Calculated properties

Compound  Space group  Case  measured  Theory  Result
HfTiV2O8  Cmm2  +1% biaxial strain in the (010) plane  -  r²SCAN  total magnetic moment per atom 0.17 μ_B/atom
manganese chromium phosphide MnCrP₂  #164  -  -  GGA-PBE  ρ_calc 5.647 g/cm3; mean nearest-neighbor separation 2.315 Å; lattice parameter along the a axis 3.147 Å; c 5.791 Å; average nearest-neighbor distance at the 6-coordinate Cr site 2.340 Å
ψ-Au₃In₂  -  (0001)-plane biaxial strain: +2%  -  r²SCAN  density of electronic states g(E) within roughly 0.2 eV on either side of the Fermi level 0.263 states/eV per atom; energy difference ΔE with respect to the unstrained lattice 7.773 meV/atom; direction-averaged in-plane stress σ_ip (positive for tension) 2.894 GPa
B₄N₃Sb  #25  -  -  LDA  atomic volume 12.9 Å³ per atom
AgCd  Pm-3m  -  volume = 18.46 Å³/atom (diffraction)  GGA-PBE  atomic volume 19.5 Å³ per atom
In2Al5As7  I-4m2  +1.5% biaxial strain in the (110) plane  -  GGA-PBEsol  atomic volume 24.7 Å³ per atom
IrCo3GeSi3  R3  at 2.5 GPa  -  PET-OMat-S (machine-learned potential)  softest optical mode frequency at q = 0 (negative if unstable) 113.1 cm⁻¹
ordered Sc₂FeIn₀.₅Al₀.₅  #47  (010)-plane biaxial strain: -1.2%  -  GGA-PBE  longest Fe bond length in the first coordination shell 2.722 Å; lattice strain perpendicular to the (010) planes 0.827 %